Simulation summary

Formula & Space group & Case & expt. & Method & Cell volume per atom [Å³ per atom] \\
\hline
Ta1.5V0.5GaC & P63/mmc & random alloy & - & r²SCAN & 14 \\
Lu$_{0.75}$Y$_{0.25}$VO$_{3}$ & Pnma, orthorhombic & disordered solid solution & - & r2SCAN+U & 11 \\
V$_{2}$Gd$_{2}$O$_{7}$ & Fd$\bar{3}$m, cubic & - & - & r2SCAN+U & 12 \\
h-RuZrP & - & - & - & r²SCAN & 15 \\
Cu$_{0.625}$Ag$_{0.375}$AlS$_{2}$ & I$\bar{4}$2d, tetragonal & disordered solid solution & - & r²SCAN & 19 \\
RhAl$_{0.25}$Mn$_{0.75}$ & Pm$\bar{3}$m, cubic & disordered solid solution & - & r²SCAN & 14 \\
V$_{2}$O$_{5}$ & C2/m, monoclinic & - & volume 12.42 Å³/atom (diffraction) & r2SCAN+rVV10 & 12 \\
LaSc$_{0.25}$Rh$_{0.75}$O$_{3}$ & Pnma, orthorhombic & disordered solid solution & - & r²SCAN & 13 \\
Zn$_{2}$Cu$_{5}$Sc & P4/mmm, tetragonal & - & - & r²SCAN & 13 \\
WS$_{1.273}$Te$_{0.727}$ & R3m, rhombohedral & disordered solid solution & - & r2SCAN+rVV10 & 22 \\
Ca$_{0.5}$Bi$_{1.5}$Ru$_{2}$O$_{7}$ & Fd$\bar{3}$m, cubic & disordered solid solution & - & r²SCAN & 12 \\
triclinic MoZnO$_{4}$ & - & - & volume 14.27 Å³/atom (diffraction) & r²SCAN & 14 \\